First-principles data

| Formula | Symmetry | Case | Method | Remark | Result | measured |
|---|---|---|---|---|---|---|
| trigonal HfTaC2 | P-3m1 | lattice parameters set to TaNbC2 values | DFT (PBEsol) | - | resistivity times mean free path, ρλ (in the basal plane) 11.73 10⁻¹⁶ Ω m²; resistivity times mean free path, ρλ (along c) 13.45 10⁻¹⁶ Ω m² | - |
| cubic vanadium metal | Im-3m | biaxially strained by -0.5% in the (001) plane | DFT (PBEsol) | - | calculated band gap 0.00 eV | unstrained V (Im-3m): band gap 0 eV (a metal, no gap) |
| InGaN2 | P3m1 | - | DFT (PBEsol) | - | lattice constant a 3.351 Å; lattice constant c 5.493 Å; density 6.608 g/cm³; mean distance to the nearest neighbour 1.993 Å; shortest distance from N to its first shell of neighbours 1.925 Å; longest distance from N to its first shell of neighbours 2.166 Å | - |
| cubic Li4H3I | Pm-3m | - | DFT-LDA | - | electron effective mass 0.62 m_e | - |
| trigonal Ga3Pt2 | P-3m1 | - | PET-OMat-S (machine-learned potential) | - | volume 17.0 Å³/atom | volume 15.95 Å³/atom (diffraction) |
| Heusler Pd2LiGe | Fm-3m | under uniaxial strain of -3% in the [001] direction | PBE+SOC | - | density of states within about 0.2 eV of the Fermi level 0.448 states/eV per atom; mean Fermi velocity 6.954 10⁵ m/s | - |
| D022 tantalum trialuminide | - | - | r2SCAN meta-GGA | doubtful | Drude plasma energy (along c) 1.991 eV | - |
| anti-CdCl2-type cesium monoxide | - | pressure: 4.5 GPa | DFT-LDA | - | hole mass (harmonic mean over directions) 0.971 m_e | - |
| delta′-niobium(III) nitride | P6_3/mmc | biaxially strained by +2% in the (0001) plane | DFT (PBEsol) | - | lowest optical phonon at the zone centre (negative if imaginary) 154.7 cm⁻¹; resistivity from phonons at 300 K (in the basal plane) 16.78 μΩ cm; resistivity from phonons at 300 K (along c) 13.72 μΩ cm; electron-phonon coupling constant λ 0.222; electrons' mean free path at 300 K 12.99 nm | unstrained NbN (Fm-3m): electron–phonon coupling constant 0.906 (by McMillan's formula); unstrained NbN (cubic, Fm-3m): resistivity 58 μΩ cm; unstrained NbN (phase not stated): resistivity 60 μΩ cm (293 K) |
| CsK3H4 | Pm-3m | - | DFT (PBEsol) | - | hole mass (harmonic mean over directions) 0.777 m_e; shear modulus (Hill average) 9.46 GPa; Young's modulus (Hill average) 22.89 GPa; highest zone-centre vibration of the computed cell 708.2 cm⁻¹; energy of mixing from KH and CsH in the Fm-3m structure 33.42 meV/atom; Poisson's ratio (Hill average) 0.210 | - |
| tetragonal AlCoIrTi | P4mm | - | PET-OMat-S (machine-learned potential) | - | lowest optical phonon at the zone centre (negative if imaginary) 139.5 cm⁻¹ | - |
| half-Heusler NiYSb | - | pressure: 2 GPa | rSCAN | - | calculated band gap 0.41 eV | - |
| orthorhombic PdLi2O2 | Immm | under uniaxial strain of -1.5% in the [010] direction | DFT (PBEsol) | doubtful | hole mass (harmonic mean over directions) 2.280 m_e | - |
| perovskite potassium trifluoromagnesate | - | biaxially strained by +1.6% in the (001) plane | WC | - | volume 13.0 Å³/atom | unstrained KMgF3 (Pm-3m): volume 12.67 Å³/atom (diffraction) |
| trigonal Al6P5N | P31m | - | PET-OMat-S (machine-learned potential) | - | formation energy -0.69 eV/atom | - |
| K2S | Fm-3m | - | DFT (PBEsol) | - | lowest optical phonon at the zone centre (negative if imaginary) 128.5 cm⁻¹; mean lattice thermal conductivity at 300 K 3.887 W/(m K); mean lattice thermal conductivity at 300 K with a single isotope of each element 3.915 W/(m K) | - |